HfNb2Te9 (space group P21/m)
functional: optB86b-vdW
enthalpy of formation: -0.43 eV/atom

Th8Au9In7 (space group F-43m)
functional: r²SCAN
enthalpy of formation: -0.70 eV/atom

Nd3CuO6 (space group P2/m)
functional: r²SCAN
enthalpy of formation: -2.91 eV/atom

Zr5Al4 (space group P63/mcm)
functional: r²SCAN
enthalpy of formation: -0.46 eV/atom
experiment: formation enthalpy -468 kJ/mol (Knudsen effusion)

Ba3Ag4Bi4 (space group Immm)
functional: r2SCAN+rVV10
enthalpy of formation: -0.64 eV/atom

Zr3AsSe (space group Pnma), no spin
functional: r²SCAN
enthalpy of formation: -1.17 eV/atom

Sr3Al2P4 (space group C2/c)
functional: r²SCAN
enthalpy of formation: -1.19 eV/atom

Mo2MnSi2 (space group P4/mbm)
functional: r²SCAN
enthalpy of formation: -0.38 eV/atom

Ta5Al2C4N4 (space group P-3m1)
functional: r²SCAN
enthalpy of formation: -0.90 eV/atom

ordered ZrIn0.25Ga2.75 (space group I4/mmm)
functional: r²SCAN
enthalpy of formation: -0.45 eV/atom

Na3SbO4 (space group P2/c)
functional: r2SCAN+rVV10
enthalpy of formation: -1.88 eV/atom
experiment: Na3SbO4 (phase not stated): formation enthalpy -352 kcal/mol (298 K)

SmMgCu (space group P-62m)
functional: r²SCAN
enthalpy of formation: -0.19 eV/atom

Ir2Sn3Ge (space group R-3m)
functional: r²SCAN
enthalpy of formation: -0.25 eV/atom

Ra5Hg3Sb (space group Cmmm), no spin
functional: r2SCAN+D4
enthalpy of formation: -0.62 eV/atom

LiZrPtIn (space group F-43m)
functional: r²SCAN
enthalpy of formation: -0.87 eV/atom

ordered Mg0.25Cd0.75Te (space group I-42m)
functional: r2SCAN+rVV10
enthalpy of formation: -0.64 eV/atom